Selenium incorporated on the chlorine sublattice (Se_Cl) in Cu₃TeS₃Cl in R3m (1-in-4 doping, with +0.8% equibiaxial strain parallel to (0001)) was studied in SevenNet-l3i5 (machine-learned potential), where its substitutional energy equals 1.0 eV.
A neutral carbon-site vacancy (V_C) (site 2 of 3) in ordered Hf₀.₈Ti₀.₂C in R-3m (40-atom supercell, elemental reference states) was studied in PBEsol, where its defect formation enthalpy ΔHf equals 1.4 eV.
Within PBE, PtPd₂ in I4/mmm is found to have an average DOS within approximately ±0.2 eV of the Fermi level of 2.091 states/eV per atom and a Fermi velocity averaged over the Fermi surface of 2.863 10⁵ m/s.
An ultrathin sheet of InSb₃Se₄S₂ was studied in SCAN (remark: doubtful: it includes the strain energy of another functional's geometry), where its ΔEf equals -0.3 eV/atom.
Within HSE06, the (11-20) ordered MgS₀.₆Se₀.₄ surface in R3m (thickness t = 4.1 Å) is found to have an electron affinity χ of 3.0 eV.
An ultrathin sheet of Sb₂S₃ in C2/m (2-layer stack) was studied in PBEsol+D3(BJ), where its theoretical direct band gap equals 0.974 eV. When bulk Sb2S3 (Pnma) is measured, the smallest direct gap is 1.72 eV (single crystal, direct, optical absorption).
ordered Ge₀.₂₅Sn₀.₇₅O₂ in P2/m was studied in PBEsol, where its ρ equals 6.714 g/cm3, its ⟨dNN⟩ equals 1.991 Å, its unit cell dimension a equals 4.672 Å, its length of lattice vector b equals 3.141 Å, its lattice parameter c equals 9.383 Å and its conventional-cell β equals 90.62 degrees.
Within PET-OMat-S (machine-learned potential), a neutral germanium-site vacancy (V_Ge) (site 4 of 4) in ordered Ge₀.₇Si₀.₃ in Imm2 (Si-rich limit, 30-atom supercell) is found to have a defect formation enthalpy ΔHf of 2.7 eV.
Within r2SCAN+D3(BJ), TiSn₂Se₆ in P-3m1 is found to have a unit cell dimension a of 3.747 Å and a lattice parameter c of 18.50 Å.
the (100) FeB-type HfSi surface (thickness t = 3.4 Å) was studied in WC (remark: doubtful: it includes the strain energy of another functional's geometry), where its specific surface energy equals 2.6 J/m².
A neutral calcium-site vacancy (V_Ca) (4-fold site) in Ca₂AuN in P2₁/m (32-atom supercell, elemental reference states) was studied in vdW-DF-C09 (remark: doubtful: it includes the strain energy of another functional's geometry), where its defect formation enthalpy ΔHf equals 5.1 eV.
CoSO in P3m1 was studied in PBEsol, where its average DOS within approximately ±0.2 eV of the Fermi level equals 0.985 states/eV per atom and its Fermi velocity averaged over the Fermi surface equals 1.952 10⁵ m/s.
Within r²SCAN, the (110) V surface in Im-3m (thickness t = 6.3 Å) is found to have a workfunction of 4.9 eV. When V (Im-3m) is measured, the work function is 4.11 eV (approximate, photoelectric threshold).
Within PBEsol, CoPdNi₄Si₁₂ in Cmmm is found to have an average DOS within approximately ±0.4 eV of the Fermi level of 0.231 states/eV per atom.
the (11-20) Al₂NP surface in P3m1 (thickness t = 7.0 Å) was studied in r²SCAN, where its ionisation energy equals 5.5 eV.
Within PW91, RbAuBr3 in C2/m (remark: doubtful: it includes the strain energy of another functional's geometry) is found to have a ΔEf of -1.0 eV/atom.
the (110) InLiO surface in P4/mmm (thickness t = 4.3 Å) was studied in PBE, where its ⟨dNN⟩ equals 2.127 Å, its film thickness (nucleus to nucleus) equals 2.409 Å and its minimum atomic pair distance r_min equals 2.061 Å.
A neutral O vacancy (site 2 of 6) in MgZnO2 in Cm (36-atom cell, from the pure elements) was studied in PBEsol, where its defect formation enthalpy ΔHf equals 5.4 eV.
Within WC, NbW in Cmmm is found to have a cell volume per atom of 17 Å³/atom.
Cu₄InAu₃Sn₄ in P4mm was studied in PBEsol, where its average DOS within approximately ±0.4 eV of the Fermi level equals 0.332 states/eV per atom.
the (10-10) ordered Mg₀.₅Zn₀.₅Se surface in P6₃mc (thickness t = 7.2 Å) was studied in PBE, where its ionisation energy equals 5.9 eV.
The (11-20) surface of TlBiS2 in R-3m (8.3 Å film) was studied in PBE, where its ⟨dNN⟩ equals 2.721 Å, its film thickness (nucleus to nucleus) equals 6.720 Å and its minimum atomic pair distance r_min equals 2.579 Å.
Within PET-OMat-S (machine-learned potential), Ga₂NP in P3m1 is found to have a ΔEf of -0.2 eV/atom.
Within MACE-MPA-0+D3(BJ) (machine-learned potential), an ultrathin sheet of MgSn₃O₄ in Amm2 (1L nanosheet) is found to have a ΔEf of -1.6 eV/atom.
Within PBE+D3(BJ), TaW₂HfSe₈ in P-6m2 is found to have a unit cell dimension a of 3.399 Å and a lattice parameter c of 25.43 Å.
W₂MoS₃Se₃ in Cm was studied in LDA (remark: doubtful), where its electron band mass equals 0.58 m0.
Within r²SCAN, silicon incorporated on the gallium sublattice (Si_Ga) (site 1 of 2) in ordered Al₀.₅Ga₀.₅As in Cm (25% Si doping) is found to have a theoretical maximum bandgap in the neighbourhood of the Fermi energy of 0.906 eV and a theoretical energy of the lowest unoccupied state relative to the highest occupied state of 0.000 eV.
Within r²SCAN, cubic ZrN is found to have an average DOS within approximately ±0.2 eV of the Fermi level of 0.322 states/eV per atom and a Fermi velocity averaged over the Fermi surface of 10.51 10⁵ m/s.
ZrHf2GeO8 in Pmm2 was studied in MACE-MPA-0 (machine-learned potential), where its ΔEf equals -3.1 eV/atom.
the (110) anatase TiO₂ surface in I4₁/amd (thickness t = 6.7 Å) was studied in LDA, where its specific surface energy equals 1.7 J/m². Experimentally, TiO2 (anatase, I41/amd) has a mean surface energy of 0.7 J/m².
Within PBEsol, the (11-20) WTiC₂ surface in P-6m2 (thickness t = 5.4 Å) is found to have a specific surface energy of 2.4 J/m².
ordered W₀.₅Mo₀.₅SSe in Cm was studied in PBE0@PBE, where its theoretical direct band gap equals 2.421 eV. Measurements on W0.5Mo0.5SSe (alloy, P63/mmc) find an optical gap of 1.74 eV (nanostructure, UV-Vis absorbance).